ordered GaSe₀.₂₅S₀.₇₅ in C2/m, C2/m-ordered, unlike-pair fraction 44% | BLYP | theoretical band gap 1.45 eV
Co₂SrGeP in Cm | r²SCAN | net moment 0.15 μB/atom
Rb2ScRuO6 in Fm-3m | r²SCAN | bulk modulus 140 GPa
ordered PtS₀.₅Se₁.₅, 2D slab, in the Ge₂SSe₃ lattice | PBEsol (remark: doubtful) | ionization energy 5.63 eV
C7H5Br2NO2 in P-1, at 3 GPa | B3LYP | theoretical band gap 3.96 eV
AlWZr₂ in P4/mmm, in the Ti₂WAl lattice | PET-MAD-S 1.6 (machine-learned potential) | bulk modulus 208 GPa
monoclinic WZnO₄, at 5 gigapascals | MACE-MPA-0+D3(BJ) (machine-learned potential) | volume 11.0 Å³/atom; vs experiment: WZnO4 (P2/c) at ambient pressure: volume = 11.07 Å³/atom (293 K, diffraction)
Sn₇Rh₂Ca in I4/mmm | r²SCAN | energy of formation -0.35 eV/atom
Al3AuO6 in P-1 | PBEsol | energy of formation -2.30 eV/atom
BiAgLaF in P4/nmm | v2-sregTM | density of states within about 0.2 eV of the Fermi level 0.032 states/eV per atom
Bi₂TaYO₈ in Immm | OFR2 (remark: doubtful: it includes the strain energy of another functional's geometry) | energy of formation -2.13 eV/atom
AlNiCo₂ in P4/mmm | LDA | volume 10.6 Å³/atom